InSnSe (R-3m); r2SCAN+rVV10; mean atomic volume: 31.6 Å³/atom
La3Te2S (P-3m1); LDA; mean atomic volume: 29.1 Å³/atom
Au2O3 (Fdd2); r2SCAN; mean atomic volume: 13.2 Å³/atom [measured: volume = 12.95 Å³/atom (diffraction)]
TmAlS3 (Ama2); HSE06+D3; mean atomic volume: 23.5 Å³/atom